Simulation summary

Within PBEsol, Zr₃Ga₂ in P4/mbm, no. 127 is found to have a cell volume per atom of 19.4 Å^3/atom. As measured, Zr3Ga2 (P4/mbm) has a volume of 19.94 Å³/atom (diffraction).